[r2SCAN meta-GGA] orthorhombic Sc2Co2Ga [Immm]: magnetic moment = 0.00 μB per atom
[r2SCAN meta-GGA] triclinic LiMo2O4 [P-1]: formation energy = -2.08 eV per atom
[GGA-PBE] orthorhombic WFe2B2 [Pmc21]: magnetic moment = 0.00 μB per atom
[r2SCAN+U+rVV10] γ-MnO(OH) [P21/c]: density = 4.34 g/cm³, energy above competing phases = -26 meV/atom; vs experiment: density 4.335 g/cm³ (manganite, specific gravity)
[GGA-PBE] orthorhombic BiBr2Cl [Imma]: density = 3.30 g/cm³, energy above competing phases = 59 meV/atom, cohesive energy = 2.48 eV/atom
[r2SCAN meta-GGA] orthorhombic Mn3PdRh2Te3 [Imm2]: density = 8.01 g/cm³, energy above competing phases = 43 meV/atom, cohesive energy = 3.96 eV/atom, states at Fermi level = 0.33 per eV per atom
[r2SCAN meta-GGA] hexagonal KNaO [P63/mmc]: formation energy = -1.20 eV per atom
[r2SCAN meta-GGA] L12 TiZn3 [Pm-3m], spin-restricted: volume = 14.6 Å³ per atom; vs experiment: TiZn3 (Pm-3m): volume 15.20 Å³/atom (diffraction)
[r2SCAN meta-GGA] orthorhombic PbLu2O4 [Cmcm]: density = 10.17 g/cm³, energy above competing phases = 120 meV/atom, cohesive energy = 6.26 eV/atom
[r2SCAN meta-GGA] hexagonal BaGaSn [P63mc]: density = 5.65 g/cm³, energy above competing phases = -4 meV/atom, cohesive energy = 3.38 eV/atom, states at Fermi level = 0.42 per eV per atom
[r2SCAN+rVV10] orthorhombic MnCN2 [Pnma]: volume = 10.9 Å³ per atom
[r2SCAN+rVV10] cubic Cs2AgSnBr6 [Fm-3m]: formation energy = -1.29 eV per atom